Computed values

formula	symmetry	system	measured	method	remark	result
Al6AsPN4	Cm	-	-	DFT-PBE	-	volume 13.5 Å³ per atom
orthorhombic SnSe	No. 62	atomically thin sheet, 3-layer-thick film	SnSe (orthorhombic (GeS-type, Pnma)): electron affinity 4.03 eV ((100) face, photoemission plus optical absorption)	optB88-vdW	-	electron affinity 3.77 eV
diamond cubic Si	Fd-3m	-	shear modulus 68.9 GPa, Young's modulus 169 GPa (along cantilever length), C11 166 GPa (diamond, single crystal, pure), C12 64 GPa (cubic, single crystal, 298 K), C44 79.51 GPa (single crystal, 298 K, pure, ultrasonic), Poisson's ratio 0.28 (298 K)	Tersoff (force field)	-	shear modulus (Hill average) 57.13 GPa; Young's modulus (Hill average) 143.8 GPa; elastic constant C11 169.3 GPa; elastic constant C12 64.18 GPa; elastic constant C44 60.39 GPa; Poisson's ratio (Hill average) 0.259
ZrAg5Sn2	Pmm2	Cd substituting for Sn (site 1 of 2), 1 in 8	-	PET-OMAD-S (machine-learned potential)	doubtful: it relaxed to a cell whose proportions differ from the given one's by over 8%	substitution energy 0.29 eV
orthorhombic TaNbAsP	No. 44	-	-	SevenNet-l3i5 (machine-learned potential)	-	lowest optical phonon at the zone centre (negative if imaginary) 119.5 cm⁻¹
orthorhombic Ta2O5 (010) surface	No. 65	film thickness 6.5 Å	bulk Ta2O5 (Amm2): band gap 4.0 eV (powder, diffuse reflectance)	PBE0@PBE	-	theoretical smallest direct gap 5.458 eV
hexagonal Y2O3 (11-20) surface	No. 164	film thickness 9.2 Å	-	HSE06@PBE	-	ionization potential 5.45 eV
3C-SiC	F-43m	-	band gap 2.2 eV (3C, 298 K)	HSE06@PBE	-	theoretical band gap 2.26 eV
SrTiO2Se	P4mm	neutral O vacancy, 30-atom cell	-	DFT-PBEsol	-	largest shift of a host atom 0.344 Å
rutile GeO2 (100) surface	-	film thickness 11.2 Å	bulk GeO2 (rutile, P42/mnm): band gap 4.6 eV (single crystal, spectroscopic ellipsometry)	HSE06@PBE	-	theoretical band gap 3.50 eV
rhombohedral GeBiSbTe4	No. 160	atomically thin sheet, thickness 1 layer	-	DFT (LDA)	doubtful	electron affinity 4.36 eV
trigonal WMoN2	No. 156	neutral W monovacancy (V_W) (site 1 of 2), 32-atom simulation cell	-	DFT-PBE	-	density of states within about 0.4 eV of the Fermi level 0.372 states/eV per atom
hexagonal SnSSe	No. 186	atomically thin sheet, 4-layer-thick film	-	PBE+D3(BJ)	doubtful	ionization potential 6.34 eV
hexagonal WTiS2Te2	No. 187	neutral Te antisite on the Ti site (Te_Ti), 24-atom simulation cell	-	PBE+D3(BJ)	-	density of states within about 0.4 eV of the Fermi level 0.479 states/eV per atom
tetragonal LuNi4As2	No. 136	-	-	SevenNet-0 (machine-learned potential)	-	volume 13.9 Å³ per atom
triclinic SnSi3Ge4	No. 1	-	-	DFT-HSE06	-	theoretical widest gap near the Fermi level 0.639 eV; theoretical gap between filled and empty levels 0.639 eV
HInO2	Pmn21	-	-	DFT-r2SCAN	-	energy of formation -1.58 eV per atom
orthorhombic PbSiCSn	No. 25	atomically thin sheet, thickness 1 layer	-	rev-vdW-DF2	-	density of states within about 0.2 eV of the Fermi level 0.247 states/eV per atom
orthorhombic SrZn4Cu	No. 65	-	-	DFT-PBE	doubtful: it includes the strain energy of another functional's geometry	energy of mixing from SrCu5 and SrZn5 in the P6/mmm structure -5.589 meV/atom
trigonal SrAl2Si2	No. 164	Ga replacing Al (Ga_Al), 1 out of 12	-	DFT-PBE	-	substitution energy 0.21 eV
hexagonal NbWS2Se2	No. 187	P replacing S (P_S), 1 out of 8	-	rev-vdW-DF2	-	substitution energy 1.62 eV
trigonal GeSi2 (11-20) surface	No. 156	hydrogen-terminated film, 7.8 Å thick	-	HSE06@PBE	-	theoretical band gap 1.85 eV
monoclinic In3GaSe4	No. 6	-	-	r2SCAN+D3(BJ)	doubtful: it includes the strain energy of another functional's geometry	energy of formation -0.65 eV per atom
monoclinic Al2GaB3P6	No. 8	-	-	PET-MAD-S 1.6+D3(BJ) (machine-learned potential)	-	energy of formation -0.28 eV per atom
γ-LiAlO2 (001) surface	-	film thickness 9.4 Å	-	LAK	-	electron affinity 2.28 eV
CdZnSSe	R3m	(11-20) surface, 8.2 Å film	Cd0.5Zn0.5S0.5Se0.5 (wurtzite, P63mc): band gap 2.45 eV (film, 300 K, optical transmission)	DFT-PBE	-	theoretical band gap 1.71 eV
tetragonal Cd4TeSe2S	No. 111	-	-	HSE06@PBE	-	theoretical band gap 1.22 eV
cubic MgZnRh4O8	No. 216	neutral O monovacancy (V_O) (next to 3 Rh and 1 Zn), 28-atom simulation cell	-	LAK	-	theoretical widest gap near the Fermi level 1.361 eV; theoretical gap between filled and empty levels 1.361 eV
rhombohedral NaKCl2 (11-20) surface	No. 166	film thickness 10.6 Å	-	HSE06@PBE	-	ionization potential 6.98 eV
monoclinic LiAlSiGeO6	No. 5	-	-	SevenNet-0 (machine-learned potential)	-	energy of formation -2.47 eV per atom
orthorhombic In2GaAl2Sb5 (100) surface	No. 44	film thickness 4.5 Å	-	DFT-PBE	-	electron affinity 3.78 eV
trigonal Cs2BaHfS4	No. 164	Sc replacing Ba (Sc_Ba), 1 out of 4	-	WC	doubtful: it includes the strain energy of another functional's geometry	substitution energy -2.09 eV